Computed values

A 2D slab of ordered In0.5Ga0.5Se [No. 160] (layer number N = 1) was studied in revTPSS, where its computed lowest direct band-gap energy E_dir equals 1.802 eV.

A neutral Ga antisite on the In site (Ga_In) (site 3 of 5) in In5GaP6 [No. 156] (36-atom supercell, elemental reference states) was studied in PBE, where its defect formation enthalpy ΔHf equals -0.3 eV.

As measured, HgS (F-43m) has a volume of 25.05 Å³/atom (diffraction). wurtzite HgS [P63mc] was studied in Stillinger-Weber (force field), where its cell volume per atom equals 25 Å³/atom.

V substituting for Ti in rutile TiO2 [P42/mnm] (1 in 8) was studied in PBEsol (remark: doubtful), where its M_tot per cell equals 1 Bohr magnetons.

A neutral Ti antisite on the P site (Ti_P) (site 1 of 2) in Ti2P [No. 189] (27-atom simulation cell) was studied in LDA, where its near-Fermi-level density of states (DOS, window half-width ≈ 0.4 eV) equals 0.848 states/eV per atom.

Within PBE, the (11-20) surface of Al5P3As2 [R3m] (3.9 Å film) is found to have a computed bandgap energy of 2.2 eV.

Within PBE+D3(BJ), a sheet of PbSnBr6 [R3] (2 layers) is found to have a cleavage energy Ecl of 0.2 J/m².

A neutral Se vacancy in a sheet of WSSe (36-atom cell) was studied in r²SCAN (remark: doubtful), where its electron affinity χ equals 4.6 eV.

When ThTi2O6 (C2/c) is measured, a = 10.799, b = 8.57, c = 5.192 Å (single crystal, single-crystal XRD, on the paper's own axes). ThTi2O6 [No. 15] was studied in r²SCAN, where its cell length a equals 10.82 Å, its b-axis length equals 8.594 Å and its unit-cell edge length c equals 5.199 Å.

Within r²SCAN, a Nb-on-Ti substitution (Nb_Ti) in ordered TiGa0.25Al0.75 [No. 47] (substitution level 1/16) is found to have a near-Fermi-level density of states (DOS, window half-width ≈ 0.4 eV) of 0.726 states/eV per atom.

Within PBE, KNaTaNbO6 [No. 160] is found to have an E_form of -2.7 eV atom⁻¹.

Within rev-vdW-DF2, a Sb-on-Te substitution (Sb_Te) (next to 3 Ta) in TaWTe4 [No. 187] (6.25% Sb-doped) is found to have a cell length a of 3.602 Å, a unit-cell edge length c of 13.99 Å, an average distance from the dopant site to its 3 nearest neighbors of 2.828 Å and a relative change in volume per atom of -1.000 %.

An Al-on-Ge substitution (Al_Ge) in Li2GeO3 [No. 36] (substitution level 1/6) was studied in PET-OMat-S (machine-learned potential), where its substitutional energy equals -1.2 eV.

A neutral vacant Al site (Va_Al) (4-fold site) in sillimanite (Al2SiO5) [No. 62] (32-atom simulation cell) was studied in r²SCAN, where its mean outward NN displacement Δr around the defect equals 0.108 Å and its maximum host-atom displacement equals 0.259 Å.

Within PBE+D3(BJ), a 2D slab of WMo2ReS8 [No. 6] (layer number N = 1) is found to have a near-Fermi-level density of states (DOS, window half-width ≈ 0.2 eV) of 0.400 states/eV per atom.

Within r²SCAN, Ti3CN2(100) surface [No. 12] (thickness t = 9.0 Å) is found to have a work function of 3.6 eV.

Within r2SCAN+rVV10, a Ru-on-Co substitution (Ru_Co) in TiNbCo4 [No. 216] (substitution level 1/16) is found to have a near-Fermi-level density of states (DOS, window half-width ≈ 0.4 eV) of 1.168 states/eV per atom, a spin polarisation near the Fermi level of 0.67 % and a largest single-site spin moment (m_max) of 1.545 Bohr magnetons.

Within PET-OMat-S (machine-learned potential), a neutral vacant N site (Va_N) (site 5 of 7) in Hf7ZrCN7 [No. 1] (32-atom supercell, elemental reference states) is found to have a defect formation enthalpy ΔHf of 3.4 eV.

The (11-20) surface of InGaZnO4 [R3m] (6.6 Å film) was studied in r²SCAN, where its ionization energy equals 6.5 eV.

Co2Ni3CuAl6 [No. 25] was studied in PBEsol, where its near-Fermi-level density of states (DOS, window half-width ≈ 0.4 eV) equals 0.432 states/eV per atom.

Within PBEsol, a slab model of the (10-10) surface of GaN (thickness ≈ 14 Å) is found to have a cell length a of 3.183 Å, a b-axis length of 5.185 Å, a mean NN distance of 1.902 Å and an out-of-plane distance between the outermost atoms of 11.91 Å.

Within r²SCAN, ordered Ba0.5Sr0.5F2(100) surface [No. 129] (thickness t = 6.3 Å) is found to have a surface energy σ of 0.6 J/m².

Within r2SCAN+rVV10, a 2D slab of CrPS4 [No. 12] (2-layer-thick film) is found to have an electron affinity χ of 4.9 eV.

Within PBE0@PBE, InGa5As6(010) surface [No. 8] (thickness t = 18.2 Å) is found to have an electron affinity χ of 3.6 eV.

A neutral Mo antisite on the Ta site (Mo_Ta) in TaMoN2 [No. 187] (36-atom simulation cell) was studied in PBEsol, where its near-Fermi-level density of states (DOS, window half-width ≈ 0.4 eV) equals 0.436 states/eV per atom.

Cs3OI [No. 194] was studied in LDA (remark: doubtful), where its reciprocal of the direction-averaged inverse hole effective mass equals 1.886 m_e.

NbMo [No. 221] was studied in PET-OMat-S (machine-learned potential), where its E_form equals -0.1 eV atom⁻¹.

Within PBEsol, ordered Sc0.5In0.5N(10-10) surface [No. 166] (thickness t = 3.7 Å) is found to have a computed lowest direct band-gap energy E_dir of 0.439 eV.

Within PBE, vacancy-ordered double perovskite Cs2TeCl6(111) surface (thickness t = 18.7 Å) is found to have an electron affinity χ of 3.4 eV.

H4CdZnO4 [No. 10] was studied in rev-vdW-DF2, where its computed bandgap energy equals 1.9 eV.

LaAu2Si2(100) surface [No. 139] (thickness t = 8.8 Å) was studied in r²SCAN, where its work function equals 4.0 eV.

Within r2SCAN+D3(BJ), InGaSeTe [R3m] is found to have a reciprocal of the direction-averaged inverse hole effective mass of 0.237 m_e.